At the DFT-r2SCAN level, the strontium rhodium tin silicide SrRh6Sn3Si (#187) shows a ⟨V_Bader⟩(Sr) of 17.4 Å³, a ⟨V_Bader⟩(Rh) of 18.2 Å³, a ⟨V_Bader⟩(Sn) of 18.5 Å³ and a ⟨V_Bader⟩(Si) of 9.8 Å³. According to r2SCAN+rVV10, germanium monosulfide (#160) has a CBM effective mass of 0.30 mₑ. When Ti5Si3 (P63/mcm) is measured, the bulk modulus is 140 GPa (single crystal, Hill average of elastic constants measured by resonance). According to DFT-r2SCAN, D88 pentatitanium trisilicide has a B_0 of 148 GPa. According to DFT-r2SCAN, the nickel zinc silicide Ni8ZnSi2 (#12) has an E_form of -0.30 eV atom⁻¹. According to DFT-r2SCAN, La3Y2Ga3O12 (Ia-3d) has a B_0 of 141 GPa. At the DFT-r2SCAN level, the lanthanum tantalum rhodium antimonide LaTaRh2Sb2 (#31) shows a zz component of the La electric-field-gradient tensor in its principal axis system of -6.95 ×10²¹ V/m², an asymmetry parameter of the electric field gradient at La of 0.76, a magnitude of C_Q(La) of 34.6 MHz, a frequency of the uppermost La NQR line of 6.96 MHz, a zz component of the Ta electric-field-gradient tensor in its principal axis system of 3.82 ×10²¹ V/m² and an asymmetry parameter of the electric field gradient at Ta of 0.67. At the DFT-r2SCAN level, intermetallic Y2MgIr4Sn3 (#115) shows an unscreened intraband plasma energy of 3.78 eV, a minimum Drude plasma frequency over polarization directions of 3.25 eV, a lowest-energy plasmon of 15.65 eV, a solar absorptance of an opaque sample of 45 %, a luminous transmittance of a 10 nm thick film of 27 % and a spectral width of the indefinite-permittivity range of 0.00 eV. According to r2SCAN+rVV10, the silver magnesium bromide Ag2MgBr4 (#121) has an average net Bader charge per Ag atom of 0.48 e, an average net Bader charge per Mg atom of 1.69 e and an average net Bader charge per Br atom of -0.66 e. According to DFT-r2SCAN, Mg2Rh5B2Sb (#127) has a plasma frequency of 2.15 eV, a root-mean-square Fermi velocity of 2.60 ×10⁵ m/s, a product of resistivity and mean free path of 31.8 ×10⁻¹⁶ Ω m², a minimum plasma energy ħω_p of 2.08 eV, a maximum plasma frequency of 2.18 eV and a best-axis ρλ of 30.7 ×10⁻¹⁶ Ω m². According to DFT-r2SCAN, the manganese nickel rhodium boride Mn2NiRh5B2 (#127) has a 2p-projected electron count per B site in the occupied bands of 2.4 and a band center ε_2p − E_F of occupied B states of -4.82 eV. According to DFT-r2SCAN, intermetallic La3Cu2Ga4 (#12) has an unscreened intraband plasma energy of 2.70 eV, a minimum Drude plasma frequency over polarization directions of 1.86 eV, a lowest-energy plasmon of 12.72 eV, a solar absorptance of an opaque sample of 45 %, a luminous transmittance of a 10 nm thick film of 27 % and a spectral width of the indefinite-permittivity range of 0.00 eV. According to DFT-r2SCAN, LaFe4Sn6 (I-42m) has a zz component of the La electric-field-gradient tensor in its principal axis system of 7.00 ×10²¹ V/m², an asymmetry parameter of the electric field gradient at La of 0.00, a magnitude of C_Q(La) of 34.8 MHz, a frequency of the uppermost La NQR line of 7.47 MHz, a zz component of the Fe electric-field-gradient tensor in its principal axis system of -4.81 ×10²¹ V/m² and an asymmetry parameter of the electric field gradient at Fe of 0.31. According to DFT-r2SCAN, ZrRuGe2 (Pbam) has a 4d-projected electron count per Zr site in the occupied bands of 3.1, a band center ε_4d − E_F of occupied Zr states of -2.68 eV, a 4d-projected electron count per Ru site in the occupied bands of 7.4, a band center ε_4d − E_F of occupied Ru states of -2.84 eV, a 4s-projected electron count per Ge site in the occupied bands of 1.3 and a band center ε_4s − E_F of occupied Ge states of -9.34 eV. At the r2SCAN+SOC level, the yttrium manganese iron boride YMnFeB2 (#119) shows a magnetocrystalline anisotropy energy per unit volume of 1.70 MJ/m³ and a magnetocrystalline energy of 0.33 meV per magnetic atom. According to r2SCAN+rVV10, the silver platinum bromide Ag2PtBr5 (#63) has an E_form of -0.35 eV atom⁻¹. According to DFT-r2SCAN, the titanium vanadium gallium nitride Ti2V4Ga3N3 (#15) has an elastic constant C11 of 284 GPa, an elastic constant C12 of 60.3 GPa, an elastic constant C13 of 97.2 GPa, an elastic constant C22 of 279 GPa, an elastic constant C23 of 103 GPa and an elastic constant C33 of 285 GPa. According to DFT-r2SCAN, intermetallic SrCaPt2 (#187) has an E_form of -0.92 eV atom⁻¹. At the DFT-r2SCAN level, the barium strontium tungsten oxide Ba2SrWO6 (#12) shows a modulus of elasticity in shear of 37.8 GPa, a modulus of elasticity in tension of 102 GPa, a transverse contraction ratio of 0.35, a calculated density of 6.73 g/cm^3, a B of 113 GPa and a universal anisotropy factor A_U of 1.4. According to DFT-r2SCAN, intermetallic Mg6Ni5Cu (#65) has a mean atomic volume of 14.0 Å^3/atom. At the r2SCAN+U shifted to the HSE06 gap level, CoPtF6 (R-3) shows a direct optical absorption onset E_onset at 1 μm⁻¹ of 3.62 eV, a calculated absorption onset energy minus bandgap of 0.12 eV, a direct optical absorption onset E_onset at 10 μm⁻¹ of 3.77 eV, an α_dir(589 nm) of 0.00 per μm and an ideal solar conversion efficiency of a 0.5 micron thick PV cell without phonon-assisted absorption of 0.8 %. According to DFT-HSE06, Cs2ZnZr2F12·6H2O (P21/c) has a calculated direct band gap of 7.68 eV and a calculated band gap with SOC of 7.67 eV. According to DFT-r2SCAN, the lanthanum ruthenium aluminum carbide La2Ru2Al2C (#12) has an elastic constant C46 of -4.7 GPa. According to DFT-r2SCAN, intermetallic Y5Cu4Zn (#123) has a B_0 of 73 GPa. According to DFT-r2SCAN, La2Cu2AsO2Te (P4mm) has a 5d-projected local density of states at the Fermi level per eV per lanthanum atom of 0.054, a 4f-projected local density of states at the Fermi level per eV per lanthanum atom of 0.021, a 3d-projected local density of states at the Fermi level per eV per copper atom of 0.24, a 4s-projected local density of states at the Fermi level per eV per arsenic atom of 0.012, a 4p-projected local density of states at the Fermi level per eV per arsenic atom of 0.71 and a 2p-projected local density of states at the Fermi level per eV per oxygen atom of 0.022.